According to PBE, Cd3SSeTe (Cm) has a formation energy per atom of -0.54 eV atom⁻¹.

At the PBE level, Nb4AsP3 (C2) (-3% equibiaxial strain in (001)) (remark: doubtful) shows an average DOS within approximately ±0.2 eV of the Fermi level of 0.103 states/eV per atom.

At the LDA level, TaPtSe4 (P2/m) (at 3 GPa) shows an average DOS within approximately ±0.2 eV of the Fermi level of 0.585 states/eV per atom.

At the r²SCAN level, S (C2/m) shows an average DOS within approximately ±0.2 eV of the Fermi level of 0.168 states/eV per atom and an average Fermi velocity of 6.195 10⁵ m/s.

In experiments on unstrained TiN (Fm-3m), the volume is 9.51 Å³/atom (diffraction). At the MEAM (force field) level, rocksalt TiN (Fm-3m) (+1% [001] uniaxial strain) shows an atomic volume of 9.6 Å³ per atom.

According to PBE, BaSrCdAs2 (P3m1) has a C44 of 20.87 GPa.

According to PBE+U, Y2Ag2V3O10 (I4/mmm) has an atomic volume of 12.7 Å³ per atom.

In experiments on unstrained CsCdCl3 (P63/mmc), the optical gap is 4.75 eV (optical absorption). According to PBE, cubic CsCdCl3 (Pm-3m) (-3% equibiaxial strain in (001)) has a calculated bandgap energy of 1.69 eV.

At the MACE-MPA-0 (machine-learned potential) level, Ca2Cd6SiGe (P4mm) (-0.8% [001] uniaxial strain) shows a strain energy of 0.225 meV per atom and an axial stress under uniaxial loading (tensile positive) of -0.363 GPa.

In the lab, Ga2O3 (β, C2/m) shows an electron mass of 0.28 m_e (isotropic average, n-type, optical Hall effect). According to PBEsol, Ga2O3 (Pbcn) (-1.2% equibiaxial strain in (001)) has a CBM effective mass of 0.22 mₑ.

At the PBEsol level, NiAg2 (Immm) shows an atomic volume of 14.5 Å³ per atom.

At the PBEsol level, cubic double perovskite Sr2CrReO6 (-3.6% equibiaxial strain in (111)) (remark: doubtful) shows an average DOS within approximately ±0.2 eV of the Fermi level of 0.220 states/eV per atom, a spin polarization P close to the Fermi level of -95.43 %, a largest atomic spin magnetic moment of 2.110 μB, a strain energy of 32.91 meV per atom and an average of the two in-plane principal stresses (tension taken as positive) of -12.71 GPa.